tetragonal Ba3MnTe4Br (I4/mcm) / DFT-PBE / formation energy per atom: -1.35 eV atom⁻¹
orthorhombic CaCo2NiB2 (Cmmm) / DFT-r2SCAN / formation energy per atom: -0.27 eV atom⁻¹
RbSbF6 (P42/mcm) / DFT-r2SCAN / formation energy per atom: -2.77 eV atom⁻¹
CsAgS (Cmcm) / optB86b-vdW / formation energy per atom: -0.75 eV atom⁻¹
KMn2PS (I4mm) / DFT-r2SCAN / formation energy per atom: -0.97 eV atom⁻¹
monoclinic sodium zinc orthosilicate (Pc) / DFT-PBE / formation energy per atom: -2.13 eV atom⁻¹
LiInSiTe4 (I-4) / r2SCAN+rVV10 / formation energy per atom: -0.45 eV atom⁻¹
cubic potassium tantalate / DFT-r2SCAN / formation energy per atom: -2.92 eV atom⁻¹ [measured: formation enthalpy = -1408 kJ/mol (perovskite, powder, calorimetry)]
tetragonal LiLaSiH (P4/nmm) / DFT-r2SCAN / formation energy per atom: -0.53 eV atom⁻¹
rhombohedral As3NS3 (R3m) / r2SCAN+D4 / formation energy per atom: 0.11 eV atom⁻¹
rhombohedral Na2Cu7S8 (R-3m) / DFT-r2SCAN / formation energy per atom: -0.47 eV atom⁻¹
trigonal Mg3BiSb (P3m1) / HSE06+D3 / formation energy per atom: -0.40 eV atom⁻¹